Simulation summary

According to DFT (r2SCAN), ordered Mg₀.₂₅Cd₀.₇₅O [No. 6] has a hole mass (harmonic mean over directions) of 0.504 m_e.
According to rev-vdW-DF2, a 2D sheet of ordered SnS₁.₅Se₀.₅ [No. 8] (N = 2 layers) has a hole mass (harmonic mean over directions) of 0.467 m_e.
According to DFT (PBEsol), Au2BrCl [I41md] has a hole mass (harmonic mean over directions) of 0.366 m_e, a highest zone-centre vibration of the computed cell of 312.9 cm⁻¹ and an energy of mixing from AuCl and AuBr in the I41/amd structure of -0.975 meV/atom.
At the DFT (PBEsol) level, luzonite-type In₀.₂₅Ga₀.₇₅As (remark: doubtful: the gap is so narrow that the bands may be inverted) shows a hole mass (harmonic mean over directions) of 0.046 m_e.
According to DFT (PBEsol), ordered Cd₀.₅Zn₀.₅SnO₃ [No. 146] has a hole mass (harmonic mean over directions) of 2.465 m_e.
At the DFT (PBEsol) level, ordered ZnS₀.₇₅Te₀.₂₅ [No. 156] (remark: doubtful: the gap is so narrow that the bands may be inverted) shows a hole mass (harmonic mean over directions) of 0.237 m_e.
At the vdW-DF-cx level, ordered Sc₀.₅Al₀.₅N [No. 8] shows a hole mass (harmonic mean over directions) of 0.466 m_e.
According to GLLB-SC, Ga₆TeSe₅ [No. 8] has a hole mass (harmonic mean over directions) of 0.324 m_e.
At the r²SCAN+D4 level, ordered Mg₀.₂₅Hg₀.₇₅S [No. 156] shows a hole mass (harmonic mean over directions) of 0.190 m_e, a shear modulus (Hill average) of 15.31 GPa, a Young's modulus (Hill average) of 42.34 GPa, an elastic constant C11 of 81.47 GPa, an elastic constant C12 of 52.70 GPa and an elastic constant C13 of 44.97 GPa.
According to PBE+D4, Mg₂CdZn₃O₆ [No. 5] has a hole mass (harmonic mean over directions) of 0.602 m_e.
At the PBE+D3(BJ) level, SnGeS4 [P2/m] (remark: doubtful) shows a hole mass (harmonic mean over directions) of 0.789 m_e.
At the DFT (r2SCAN) level, ordered Cd₀.₂₅Zn₀.₇₅S₀.₇₅Se₀.₂₅ [No. 160] shows a hole mass (harmonic mean over directions) of 0.409 m_e.
At the DFT (PBE) level, LaYAl2O6 [R32] (remark: doubtful) shows a hole mass (harmonic mean over directions) of 1.003 m_e.
According to vdW-DF-cx, Sr₂ZrSnO₆ [No. 127] (remark: doubtful) has a hole mass (harmonic mean over directions) of 2.391 m_e.
At the DFT (LDA) level, α-silicon nitride (remark: doubtful) shows a hole mass (harmonic mean over directions) of 1.381 m_e.
At the DFT (r2SCAN) level, Sc₃In₂Ga₃BAl₃N₁₂ [No. 143] shows a hole mass (harmonic mean over directions) of 0.781 m_e and an energy of mixing from Sc3Ga5BAl3N12 and Sc3In5BAl3N12 in the P31m structure of -15.13 meV/atom.
According to optB88-vdW, Sc₅InN₆ [No. 12] has a hole mass (harmonic mean over directions) of 0.470 m_e.
At the PBE+D3(BJ) level, PbGeSi4N8 [Pm] (remark: doubtful) shows a hole mass (harmonic mean over directions) of 2.097 m_e.
According to DFT (PBEsol), a 2D sheet of Sn₂ZrPtS₄Se₄ has a hole mass (harmonic mean over directions) of 0.416 m_e and a highest zone-centre vibration of the computed cell of 305.3 cm⁻¹.
According to rev-vdW-DF2, a 2D sheet of ZrSSe [No. 156] (N = 3 layers) has a hole mass (harmonic mean over directions) of 0.211 m_e.
According to DFT (PBE), tantala (Ta₂O₅) [No. 55] (remark: doubtful) has a hole mass (harmonic mean over directions) of 5.249 m_e.
At the DFT (LDA) level, ordered Sn₀.₅Ge₀.₅SSe [No. 6] (remark: doubtful: the gap is so narrow that the bands may be inverted) shows a hole mass (harmonic mean over directions) of 0.522 m_e.
At the PBE+D3(BJ) level, a 2D sheet of β-vanadium(V) oxide (1 monolayer) (remark: doubtful) shows a hole mass (harmonic mean over directions) of 4.267 m_e.
At the DFT (r2SCAN) level, ordered KO₃Br₀.₅Cl₀.₅ [No. 160] (remark: doubtful: two programs disagree under PBEsol) shows a hole mass (harmonic mean over directions) of 2.040 m_e.
At the revPBE level, ZrGeSi₄N₈ [No. 6] shows a hole mass (harmonic mean over directions) of 1.291 m_e.
At the DFT (r2SCAN) level, Mg₃BeO₄ [No. 8] (remark: doubtful) shows a hole mass (harmonic mean over directions) of 1.280 m_e.
At the r²SCAN+D3(BJ) level, ordered In₀.₅Ga₀.₅S₀.₅Se₀.₅ [No. 8] shows a hole mass (harmonic mean over directions) of 0.355 m_e.
According to DFT (r2SCAN), magnesium chromite (MgCr₂O₄) [No. 227] (remark: not the ground state) has a hole mass (harmonic mean over directions) of 2.690 m_e and a largest spin moment on one atom of 2.891 μB. Experimentally, it has an ordered moment of 2.2 μB (spinel, for Cr).
According to DFT (r2SCAN), NaH₃SeO₅ [No. 9] (remark: doubtful: two programs disagree under PBEsol) has a hole mass (harmonic mean over directions) of 6.313 m_e.
At the WC level, ordered Sc₁.₅Al₀.₅BN₃ [No. 8] (remark: doubtful) shows a hole mass (harmonic mean over directions) of 1.617 m_e.
At the DFT (PBEsol) level, ordered In₀.₅Ga₀.₁Al₀.₄P [No. 6] shows a hole mass (harmonic mean over directions) of 0.242 m_e and an energy of mixing from Ga3Al2P5 and In3Al2P5 in the Cm structure of 3.886 meV/atom.
At the DFT (PBE) level, K6NbSbSe8 [R3] shows a hole mass (harmonic mean over directions) of 1.343 m_e.